Within MEAM (force field), orthorhombic FeMn5 [#65] is found to have a volume per atom of 12 Å^3/atom.
triclinic Ag3Cd2CuGe2S2Te6 [#1] was studied in hybrid DFT (HSE06), where its volume per atom equals 29 Å^3/atom.
tetragonal BeTe4Zn3 [#121] was studied in DFT (PBEsol), where its volume per atom equals 26 Å^3/atom.
orthorhombic Ca2IrPtSn4 [#38] was studied in HISS+SOC, where its volume per atom equals 22 Å^3/atom.
Within MACE-MPA-0 (machine-learned potential), orthorhombic NiSi2Zr [#63] is found to have a volume per atom of 15 Å^3/atom.
Within hybrid DFT (HSE06), trigonal Ba2F6Mg [#164] is found to have a volume per atom of 14 Å^3/atom.
MgCo4Ga3 [R-3m] was studied in DFT (PBEsol), where its volume per atom equals 12 Å^3/atom.
Within rVV10, monoclinic Nb2SSe2Sn2Te5 [#8] is found to have a volume per atom of 30 Å^3/atom.
Within DFT (r2SCAN), monoclinic B2Ba2O6Sr [#12] is found to have a volume per atom of 15 Å^3/atom.
rhombohedral Cd4SSe4Zn [#160] was studied in PET-MAD-S 1.6 (machine-learned potential), where its volume per atom equals 27 Å^3/atom.
monoclinic Co5NiRh [#8] was studied in DFT (PBEsol), where its volume per atom equals 11 Å^3/atom.
Within DFT (PBEsol), La2YO3 [P-3m1] is found to have a volume per atom of 15 Å^3/atom.
orthorhombic Hf3O8Ti [#71] was studied in PBE0, where its volume per atom equals 12 Å^3/atom.
KRb3Te2Br8I4 [Pm] was studied in DFT (r2SCAN), where its volume per atom equals 39 Å^3/atom.
orthorhombic LaO4Ta was studied in hybrid DFT (HSE06), where its volume per atom equals 14 Å^3/atom. In the lab, it shows a volume of 13.61 Å³/atom (diffraction).
KLaZr2O6 [C2/m] was studied in MACE-MPA-0+D3(BJ) (machine-learned potential), where its volume per atom equals 19 Å^3/atom.
Within DFT (PBEsol), Pd3AuCu [C2/c] is found to have a volume per atom of 15 Å^3/atom.
Within DFT (LDA), Mg8Ga2SnPb [I4/mmm] is found to have a volume per atom of 23 Å^3/atom.
orthorhombic MoTa3W5 [#44] was studied in DFT (r2SCAN), where its volume per atom equals 17 Å^3/atom.
Within EAM (force field), tetragonal Co2Fe2Pd [#139] is found to have a volume per atom of 12 Å^3/atom.
monoclinic TiV5 [#10] was studied in PET-OMAD-S (machine-learned potential), where its volume per atom equals 13 Å^3/atom.
NaGaO2 [Pna21] was studied in DFT (PBEsol), where its volume per atom equals 13 Å^3/atom. Experiment gives it a volume of 13.12 Å³/atom (diffraction).
tetragonal Cr3Si4 [#139] was studied in DFT (PBEsol), where its volume per atom equals 12 Å^3/atom.
monoclinic FeNi2Pd8 [#12] was studied in DFT (PBEsol), where its volume per atom equals 14 Å^3/atom.
Within DFT (PBEsol), Ga3Al2As3Sb2 [Cm] is found to have a volume per atom of 25 Å^3/atom.
tetragonal As4BeCdGe2 [#82] was studied in PET-MAD-S 1.6 (machine-learned potential), where its volume per atom equals 23 Å^3/atom.
tetragonal AuBaNiSn2 [#129] was studied in r2SCAN+rVV10, where its volume per atom equals 23 Å^3/atom.
Within PET-OMat-S (machine-learned potential), orthorhombic AuInSr [#62] is found to have a volume per atom of 27 Å^3/atom.
Within PET-OMAD-S (machine-learned potential), rhombohedral AlGa4PSb4 [#160] is found to have a volume per atom of 27 Å^3/atom.
monoclinic GaPRb [#12] was studied in hybrid DFT (HSE06), where its volume per atom equals 26 Å^3/atom.
monoclinic AlInTe3 [#14] was studied in r2SCAN+rVV10, where its volume per atom equals 34 Å^3/atom.
tetragonal GaI4Na3 [#139] was studied in DFT (r2SCAN), where its volume per atom equals 34 Å^3/atom.